Calculated properties

## Rb2PbSe2O8 [R-3m, rhombohedral]
DFT (LDA) results
volume: 15.4 Å³ per atom

## Nb2Hf2GeSi [P4mm, tetragonal]
DFT-PBEsol results
volume: 17.5 Å³ per atom

## Zn4Te3Se [P-43m, cubic]
DFT (LDA) results
volume: 25.9 Å³ per atom

## HfZrSnS6 [R3], at 2 GPa
DFT (LDA) results
volume: 20.3 Å³ per atom

## LaIn2BiTe4 [P2/m, monoclinic]
SevenNet-l3i5 (machine-learned potential) results
volume: 36.9 Å³ per atom

## Mo2Si3C5 [R3m, rhombohedral], -1% biaxial strain parallel to (0001)
PET-OMat-S (machine-learned potential) results
volume: 11.2 Å³ per atom

## In4SnO8 [C2/m, monoclinic]
r²SCAN+rVV10 results
volume: 13.7 Å³ per atom

## RuPt4 [I4/m, tetragonal]
hybrid DFT (HSE06) results
volume: 14.7 Å³ per atom

## Cu2Al [Fm-3m, cubic]
vdW-DF3-opt2 results
volume: 14.9 Å³ per atom

## ScBrI2 [C2/m, monoclinic], under 6 GPa
MACE-MPA-0+D3(BJ) (machine-learned potential) results
volume: 28.6 Å³ per atom

## ReRh2 [Cmcm, orthorhombic]
SevenNet-0 (machine-learned potential) results
volume: 14.4 Å³ per atom

## anatase (titanium(IV) oxide), -0.8% uniaxial strain parallel to [001]
GFN1-xTB (tight binding) results
volume: 10.1 Å³ per atom
observed: unstrained TiO2 (I41/amd): volume 11.36 Å³/atom (diffraction)

## ScAl2N3 [Immm]
DFT-PBEsol results
volume: 9.3 Å³ per atom

## KNaSrSn [F-43m]
PET-MAD-S 1.6 (machine-learned potential) results
volume: 33.0 Å³ per atom

## PbCdSe2 [R3m, rhombohedral]
rev-vdW-DF2 results
volume: 34.5 Å³ per atom

## In3P2As [P-3m1, trigonal], -1% uniaxial strain parallel to [0001]
DFT-PBEsol results
volume: 21.0 Å³ per atom

## Sr3PtO4 [I4/mmm, tetragonal]
DFT (LDA) results
volume: 14.8 Å³ per atom

## NiSnSb [Pmn21, orthorhombic]
r²SCAN+rVV10 results
volume: 20.5 Å³ per atom

## NaLiAu2Pb2Te4 [P2], -1% uniaxial strain along [100]
hybrid DFT (HSE06) results
volume: 31.1 Å³ per atom

## BaSrZn4 [P6/mmm, hexagonal]
DFT (r2SCAN) results
volume: 26.5 Å³ per atom

## Ta3Ir5 [Amm2, orthorhombic], under 3 GPa
PET-MAD-S 1.6 (machine-learned potential) results
volume: 15.3 Å³ per atom

## Mg3Mn2HgSe6 [P3m1, trigonal]
r²SCAN+rVV10 results
remark: not the ground state
volume: 26.3 Å³ per atom

## MgRh2Ga [Fm-3m, cubic]
DFT (r2SCAN) results
volume: 13.9 Å³ per atom

## BeHgSn2As4 [I-4]
PET-OMat-S+D3(BJ) (machine-learned potential) results
volume: 25.0 Å³ per atom